DFT-PBEsol gives Pb4 S1 Sn1 Te4 (space group C2/m) a volume of 31.3 Å^3/atom.
DFT-PBE predicts that C1 Ge2 Si2 Sn1 (space group Imm2) has a volume of 19.7 Å^3/atom.
PET-MAD-S 1.6 (machine-learned potential) predicts that Sn3Ge5 (space group Cm) has a volume of 27.8 Å^3/atom.
DFT-PBEsol predicts that Ru2Rh4CoPtAl8 (space group I4mm) has a volume of 13.1 Å^3/atom.
DFT-PBEsol predicts that Ru2 Zr1 (space group P6_3/mmc) has a volume of 16.0 Å^3/atom. As measured, it has a volume of 16.23 Å³/atom (diffraction).
GFN1-xTB (tight binding) predicts that WZ aluminum arsenide has a volume of 21.7 Å^3/atom. Measurements on AlAs (F-43m) find a volume of 22.67 Å³/atom (diffraction).
PET-OMat-S (machine-learned potential) predicts that Al1 N5 Sc4 (space group I4/mmm) has a volume of 11.0 Å^3/atom.
DFT (LDA) predicts that monoclinic germanium arsenide has a volume of 22.4 Å^3/atom.
DFT-PBE predicts that Ge1 Te4 Zr1 (space group Cmc2_1) has a volume of 32.0 Å^3/atom. Measurements on Ge1 Te4 Zr1 (Cmc21) find a volume of 29.04 Å³/atom (150 K, diffraction).
DFT-PBEsol predicts that Ag2 O3 S1 Si1 Zn1 (space group Pc) has a volume of 14.2 Å^3/atom.
PET-MAD-S 1.6 (machine-learned potential) predicts that Cl8 Pd1 Pt1 Rb4 (space group I4/mmm) has a volume of 32.2 Å^3/atom.
SCAN gives S1 Se1 Te2 Zn4 (space group P-42m) a volume of 24.3 Å^3/atom.
PET-OMAD-S (machine-learned potential) gives Mo1 O6 W1 (space group Amm2) a volume of 14.0 Å^3/atom.
DFT-PBEsol gives B2 K3 Nb3 O12 (space group P-62m) a volume of 13.1 Å^3/atom. In the lab, it shows a volume of 13.29 Å³/atom (diffraction).
PET-OMAD-S (machine-learned potential) gives InAl3As2P2 (space group C2) a volume of 22.8 Å^3/atom.
SevenNet-0 (machine-learned potential) predicts that Ba8HfZrO12 (space group R-3) has a volume of 19.1 Å^3/atom.
SevenNet-0 (machine-learned potential) gives Ge1 Sb1 Zr1 (space group P4/nmm) a volume of 21.4 Å^3/atom.
Tersoff (force field) predicts that α-cristobalite SiO2 (space group P41212) has a volume of 15.3 Å^3/atom. In experiments on SiO2 (P41212), the volume is 14.35 Å³/atom (diffraction).
DFT-PBE predicts that Ge1 Sc2 Se2 Te2 (space group Imm2) has a volume of 26.7 Å^3/atom.
SevenNet-l3i5 (machine-learned potential) gives Al2CO (space group R3m) a volume of 11.7 Å^3/atom.
MACE-MPA-0 (machine-learned potential) predicts that monoclinic hafnia (space group P2_1/c) has a volume of 11.8 Å^3/atom. Experiment gives it a volume of 11.53 Å³/atom (diffraction).
DFT-PBE predicts that Cd3 Te5 Zn2 (space group Imm2) has a volume of 33.4 Å^3/atom.
DFT-PBE gives Fe3 Pd1 (space group Cmmm) a volume of 12.9 Å^3/atom. When Fe3 Pd1 (Pm-3m) is measured, the volume is 13.91 Å³/atom (diffraction).
MACE-MPA-0 (machine-learned potential) predicts that manganese(II) sulfate (MnSO4) (space group Cmcm) has a volume of 12.9 Å^3/atom. Experimentally, MnSO4 (Cmcm) has a volume of 12.09 Å³/atom (diffraction).
PET-OMat-S (machine-learned potential) gives C14 TaCr2 a volume of 13.9 Å^3/atom. When it is measured, the volume is 14.11 Å³/atom (diffraction).
PBEsol+D3 gives Ga1 In1 N2 (space group P3m1) a volume of 13.4 Å^3/atom.
DFT-PBEsol predicts that Mo1 N2 Ta1 (space group P-3m1) has a volume of 10.2 Å^3/atom.
DFT-PBE gives Co1 Cr1 Si2 (space group P2_1) a volume of 11.6 Å^3/atom.
DFT-PBEsol gives Br1 Cl1 Cs1 Rb1 (space group P4mm) a volume of 33.7 Å^3/atom.
DFT-PBEsol predicts that Cd1 Cl1 I3 Rb2 (space group Immm) has a volume of 39.7 Å^3/atom.
DFT-PBE predicts that zincblende copper(I) chloride (space group F-43m) has a volume of 20.0 Å^3/atom. In the lab, it shows a volume of 19.90 Å³/atom (diffraction).
DFT-PBEsol gives Ir1 Ru1 Se4 (space group P2_1/c) a volume of 17.6 Å^3/atom.